Calculated properties

CaMn2P2 in #164, in the ferromagnetic phase by r2SCAN meta-GGA → calculated energy band gap 0.0 eV
ZnHgI4 in #115, -0.8% uniaxial strain parallel to [100] by HSE06@PBE → calculated lowest direct bandgap 2.485 eV
GeSi3 in #10, -1% uniaxial strain parallel to [100] by Tersoff (force field) (remark: without LO-TO splitting) → maximum zone-center phonon frequency (no LO-TO splitting) 534 cm^-1 [experimental value: Si0.75Ge0.25 (diamond-type random alloy, Fd-3m): highest zone-centre phonon 502 cm⁻¹ (film, 300 K, Raman scattering)]
B1 LiCl, under biaxial strain of +2.4% in the (110) plane by DFT (PBE) → conduction-band effective mass 0.47 mₑ
InAlO3 in #167 by PW91 (remark: without LO-TO splitting) → maximum zone-center phonon frequency (no LO-TO splitting) 693 cm^-1
MgVAsO6 in #8, pressure: 1.5 GPa by r2SCAN meta-GGA → longest As bond length in the first coordination shell 1.899 angstrom, volumetric strain -11.02 %
Mn2GeMoO7 in #8, under biaxial strain of -1% in the (001) plane by PBE+U → maximum site-projected spin moment 4.576 μB
TaVSe5 in #107 by DFT (PBEsol) → volume per atom 36 Å^3/atom
Fe2CoPdNi4 in #12 by MACE-MPA-0 (machine-learned potential) → lowest zone-center optical phonon frequency (negative if imaginary) 102.9 cm^-1
GaAlN2 in #31 by DFT (PBE) → mass density 4.615 g/cm3, avg. NN distance rNN 1.918 angstrom, a-axis lattice constant 3.166 angstrom, unit-cell parameter b 6.333 angstrom, c-axis length 4.477 angstrom, average distance from the N site to its 4 nearest neighbors 1.939 angstrom
AgNO3 in #167 by DFT (PBE) → volume per atom 14 Å^3/atom [experimental value: AgNO3 (Pbca): volume 12.97 Å³/atom (diffraction)]
LiCu3 in #139 by PBE+D3(BJ) → electronic density of states near the Fermi level (within about 0.2 eV) 0.294 states/eV per atom, Fermi-surface average of vF 9.022 10⁵ m/s
MnCoSSe, sheet by DFT-LDA → electronic density of states near the Fermi level (within about 0.2 eV) 0.698 states/eV per atom
Pb2ZnS2Te in #107, pressure: 4.5 GPa by DFT (PBE) → volume per atom 26 Å^3/atom
Sn3Ge3N8 in Imm2 by r2SCAN+D3(BJ)-ATM → calculated energy band gap 1.0 eV
MgCd2Zn5S8 in #156 by DFT (PBEsol) → conduction-band effective mass 0.16 mₑ
Tl2Ti3MnO9 in C2/m by PBE+U → formation energy per atom -2.7 eV/atom
Cr2S3 in #148, +1.6% uniaxial strain parallel to [0001] by DFT-LDA → a-axis lattice constant 5.647 angstrom, c-axis length 16.21 angstrom, mass density 4.454 g/cm3, avg. NN distance rNN 2.308 angstrom, d_min(Cr–first shell) 2.305 angstrom, longest Cr bond length in the first coordination shell 2.338 angstrom [experimental value: unstrained Cr2S3 (rhombohedral, R-3): density 3.77 g/cm³; unstrained Cr2S3 (β (hR10), R-3): a = 5.937, c = 16.698 Å]
Ni, in the ferromagnetic phase by DFT (PBEsol) → magnetic moment 0.6 μB per atom [experimental value: Ni (fcc, Fm-3m): saturation moment per atom 0.61 μB]
Na3TaSe4 in #217 by r2SCAN meta-GGA → calculated lowest direct bandgap 1.966 eV
Sn2GeSiO8 in I-4 by DFT (PBE) → volume per atom 11 Å^3/atom
cubic perovskite CaHfO3 in #221, pressure: 6 GPa by DFT (PBE) → calculated energy band gap 3.7 eV
W2TeO9 in Cmmm, at 10 GPa by DFT (PBE) → longest O bond length in the first coordination shell 1.895 angstrom, volumetric strain -5.324 %
Bi2S3, sheet, +2.4% biaxial strain in its plane by PBE+D3 → VBM depth below vacuum 6.4 eV
ilmenite NaSbO3, under biaxial strain of -1% in the (0001) plane by HSE06 hybrid DFT → calculated energy band gap 4.7 eV [experimental value: unstrained NaSbO3 (ilmenite, R-3): band gap 3.6 eV]
K3GaP2 in #15 by PBE0@PBE → calculated lowest direct bandgap 2.774 eV
CuO in #186 by DFT (PBEsol) → lowest zone-center optical phonon frequency (negative if imaginary) 66.58 cm^-1
EuZnSe2 in R-3m by DFT (PBE) → volume per atom 24 Å^3/atom
Pb3HgNbP4 in P-43m, at 8 GPa by DFT (PBEsol) → a-axis lattice constant 6.063 angstrom, mass density 7.741 g/cm3, avg. NN distance rNN 2.525 angstrom, average distance from the Nb site to its 4 nearest neighbors 2.308 angstrom
CaGa2As2 in R-3m, -2% uniaxial strain along [11-20] by PET-OMAD-S (machine-learned potential) → energy relative to the unstrained structure 2.892 meV/atom, uniaxial stress (tension positive) -2.036 GPa
NaLi2Bi3S6 in C2/m by DFT (PBE) → volume per atom 23 Å^3/atom
MgFeTe2 in P-4m2 by DFT (PBEsol) (remark: not the ground state) → magnetic moment 1.0 μB per atom